At the PET-MAD-S 1.6 (machine-learned potential) level, cubic VN (remark: without LO-TO splitting) shows an ω_max(Γ) of 352 1/cm.
According to GGA-PBEsol, CdZnS2 [P3m1] has a volume per atom of 22.0 Å³ per atom.
According to r²SCAN, TaNb2VC2 [Cm] (uniaxial [100] strain of +1.2%) has a volume per atom of 13.3 Å³ per atom.
According to LDA, Nb3IrSi4 [Pm] has a mean density of states in a window of roughly ±0.2 eV centred on EF of 0.549 states/eV per atom.
According to GGA-PBEsol, HfTiSi2 [P21/m] (+2% biaxial strain in the (100) plane) has a volume per atom of 16.2 Å³ per atom.
At the r²SCAN+rVV10 level, a sheet of PbSnO2 (remark: doubtful) shows an electron affinity (EA) of 2.41 eV.
According to r²SCAN, NaPF4 [R-3m] has a directionally averaged hole effective mass (harmonic mean) of 3.301 m_e.
At the r²SCAN level, CdSbS2Br [C2/m] (uniaxial [100] strain of -1.5%) shows a low-frequency dielectric constant of 35.7.
At the SevenNet-l3i5 (machine-learned potential) level, ScTiGa2O6 [R3] shows a formation enthalpy of -2.45 eV/atom.
At the LDA level, ZrTiN2 [P-6m2] (+1.5% (0001) biaxial strain) (remark: doubtful) shows a Fermi-surface average of vF of 4.303 10⁵ m/s.
According to PBE+D3(BJ), B4N3P [P-6m2] (remark: doubtful: the gap is so narrow that the bands may be inverted) has a directionally averaged hole effective mass (harmonic mean) of 0.060 m_e.
According to HSE06@PBE, GaPO4 [I-4] has a theoretical band-gap energy of 6.55 eV. Experimentally, GaPO4 (P3121) has a band gap of 7.1 eV.
At the GGA-PBEsol level, MgSr2TeO6 [P4/mmm] (P4/mmm order with 33% unlike pairs) shows a configurational energy (Fm-3m ordering taken as zero) of 226.1 meV per atom.
According to GGA-PBEsol, L12 Ni3Al has a mean density of states in a window of roughly ±0.2 eV centred on EF of 0.904 states/eV per atom, a Fermi-surface average of vF of 2.378 10⁵ m/s, a spin polarisation near the Fermi level of -39.09 %, a maximum site-projected spin moment of 0.239 μB, a free-carrier plasma energy averaged over all directions of 4.395 eV and a direction-averaged ρλ of 9.479 10⁻¹⁶ Ω m². Measurements on it find an ordered moment of 0.075 μB (cubic Cu3Au type (L1_2), for Ni, magnetisation).
According to GGA-PBE, FeCoF4 [Cmmm] (-2.4% [010] uniaxial strain, lateral dimensions fixed) has a magnetization M of 0.22 μB per atom.
At the r²SCAN level, HfTi2Nb2N5 [R3m] (uniaxial [11-20] strain of -1%) shows a volume per atom of 10.4 Å³ per atom.